Formula, Symmetry, System, observed, Method, Remark, Result
CaSnCl4, C2/m, "+3.6% biaxial strain in the (100) plane, other dimensions held", -, rev-vdW-DF2, -, calculated lowest direct band-gap energy E_dir 3.012 eV
Co5Si3, Cmmm, -, -, SevenNet-l3i5 (machine-learned potential), -, lowest optical-branch frequency at the BZ center (negative for an imaginary mode) 35.77 cm-1
Ge3Sn3Se4Te2, C2/m, -, -, r2SCAN, -, formation enthalpy -0.15 eV per atom
MgAs2, Cmce, -, -, LAK, doubtful: it includes the strain energy of another functional's geometry, formation enthalpy -0.29 eV per atom
AgNiI4, C2, strained +4.5% in shear between [010] and [100], -, PBEsol, -, magnetic moment 0.00 μB/atom
SiIn, I-4m2, -, -, r2SCAN, -, D_calc 5.592 g/cm3; ⟨dNN⟩ 2.772 Å; unit-cell edge length a 5.340 Å; lattice parameter c 2.977 Å; mean bond length between the In site and its 6 nearest neighbours 2.840 Å
Mo3Au, Pm-3n, -, -, PBEsol, -, DOS within ~0.2 eV of EF 0.689 states/eV per atom
C28H22O2S4, P21/c, at 1 GPa, "C28H22O2S4 (P21/c) at ambient pressure: volume 10.96 Å³/atom (173 K, diffraction)", LDA, doubtful: the cell isn't fully relaxed, volume per atom 9.3 A^3/atom
A15 Fe, -, -, "Fe (Im-3m): volume 11.76 Å³/atom (298 K, diffraction)", PBEsol, -, volume per atom 10.9 A^3/atom
YbFCl, P4/nmm, at 6 GPa, -, r2SCAN, doubtful: two programs disagree under PBEsol, conduction-band effective mass 0.46 m_0
In2AsBi, I-42d, -, -, WC, -, calculated band gap 0.00 eV
NdNiAl2, Cmcm, -2% uniaxial strain along [001], -, PBEsol+DMFT, -, maximum dynamically screened moment of a d shell in the paramagnetic state 0.022 Bohr magnetons; largest instantaneous d-electron local moment 0.978 Bohr magnetons; quasiparticle mass enhancement factor m*/mb 1.041
In3GaAl2Sb6, Pm, -, -, HSE06, -, volume per atom 32.0 A^3/atom
Sc5FePd4, P4/mmm, -, -, r2SCAN+rVV10, -, formation enthalpy -0.72 eV per atom
LuYMg6, P4/mmm, -, -, LDA (VWN), -, calculated band gap 0.00 eV
ordered Hf0.25Ti0.75Si0.5Ge0.5, Pm, "ε_[001] = +1%, uniaxial", -, PBEsol, -, volume per atom 15.7 A^3/atom